Formula	Symmetry	Case	Theory	Remark	Formation energy [eV/atom]	expt.
C₃H₃IN₂O₃	P2₁/m, #11	-	r²SCAN+D3(BJ)	-	-0.1	-
YSn2	I41/amd	-	r²SCAN+SOC	-	-0.4	YSn2 (Cmcm): formation enthalpy = -195 kJ/mol, or -0.672 eV per atom (give or take 0.043, at room temperature, by calorimetry)
Hf₂MoGe₂	P4/mbm, #127	-	DFT (PBEsol)	-	-0.7	-
YPt₂Zn₃	P6/mmm, #191	-	r2SCAN meta-GGA	-	-0.8	-
CuNiS₂	P6₃/mmc, #194	-	DFT (PBEsol)	-	-0.2	-
RuRhCo₄	C2/m, #12	-	SevenNet-l3i5 (machine-learned potential)	-	0.4	-
Ti₄MoWNi₂	P4/mmm, #123	-	HSE06 hybrid DFT	-	-0.2	-
Zr3S2Se2Te2	P3m1	P3m1 order with 17% unlike pairs	r²SCAN+D3(BJ)	-	-1.5	-
Cd₂Mg₃Se₅	I-4m2, #119	-	r2SCAN meta-GGA	-	-1.2	-
VIr3	Pm-3m	-	WC	-	-0.5	-
BaZrPd₂Sb₂	P-3m1, #164	-	HSE06 hybrid DFT	doubtful: it includes the strain energy of another functional's geometry	-1.1	-
SnGe3Se2Te2	R3m	-	N12	doubtful: it includes the strain energy of another functional's geometry	-0.2	-
GaAl₂B₂As₅	R3m, #160	-	r2SCAN meta-GGA	-	-0.2	-
LaCoSnN	P4/nmm, #129	-	DFT (PBEsol)	-	-0.6	-
AlCoAg₁₄	Cmmm, #65	-	PET-OMat-S (machine-learned potential)	-	0.1	-
Ag₃AuCd₂Ge₂S₄Se₄	C2, #5	-	DFT (PBEsol)	-	-0.3	-
LiHg₂GaSe₄	I-4, #82	-	vdW-DF3-opt2	-	-0.5	-
Fe₅BSi₂	I4/mcm, #140	-	DFT (PBEsol)	-	-0.4	-
HCl₃	P2₁/m, #11	-	DFT-LDA	-	-0.4	-
TaNbCr₂Mo₂	Imm2, #44	-	PET-OMat-S (machine-learned potential)	-	0.0	-
Mg₄RhAu	Cmmm, #65	-	WC	doubtful: it includes the strain energy of another functional's geometry	-0.4	-
Ti₅V₂	R-3m, #166	-	RPA@r²SCAN	-	0.1	-
NiPtSi₂	Pmn2₁, #31	-	DFT (PBEsol)	-	-0.6	-
Ta₅VPt₂	P-4m2, #115	-	r2SCAN meta-GGA	-	-0.5	-
Ir4AgGa3	P4/mmm	-	DFT-LDA	-	-0.2	-
Hf5Al	P-62m	-	OFR2	-	-0.1	-
Al₃Se₂	R-3m, #166	-	LAK	doubtful: it includes the strain energy of another functional's geometry	-0.1	-
Pb2CdS2Se	C2	-	PET-MAD-S 1.6 (machine-learned potential)	-	-0.7	-
K3Ca2F7	I4/mmm	-	LAK	doubtful: it includes the strain energy of another functional's geometry	-3.6	-
Pt₅NiZn₄	P4/mmm, #123	-	AM05	doubtful: it includes the strain energy of another functional's geometry	-0.5	-
Hf₆SiAs₂	P3, #143	-	r2SCAN meta-GGA	-	-0.8	-
Rb₂TlScCl₆	P4/mmm, #123	-	rev-vdW-DF2	-	-1.9	-